First-principles data

Re3Ru2OsB9 in No. 156; DFT-r2SCAN; V/N: 10 A^3/atom
MgHfTe2Br2 in No. 164; r2SCAN+D4; V/N: 30 A^3/atom
HgZn2Al3 in No. 164; DFT-r2SCAN; V/N: 17 A^3/atom
Ti6Fe6H in No. 123; DFT-r2SCAN; V/N: 13 A^3/atom
magnesium dicarbide in No. 187; DFT-r2SCAN; V/N: 13 A^3/atom
ScB12 in I-42m; DFT-r2SCAN; V/N: 8 A^3/atom [expt.: ScB12 (Fm-3m): volume = 7.80 Å³/atom (diffraction)]
HgZn4Te5 in No. 160; HSE06+D3; V/N: 29 A^3/atom
TiOsP in P-62m; r2SCAN+rVV10; V/N: 14 A^3/atom
MgBeGeB5 in Cmce; DFT-r2SCAN; V/N: 10 A^3/atom
In4AsP3 in No. 31; r2SCAN+rVV10; V/N: 26 A^3/atom
Ni4Be3Si2 in R-3m; DFT-PBEsol; V/N: 10 A^3/atom
KNaMg2H2F4 in Immm; r2SCAN+rVV10; V/N: 12 A^3/atom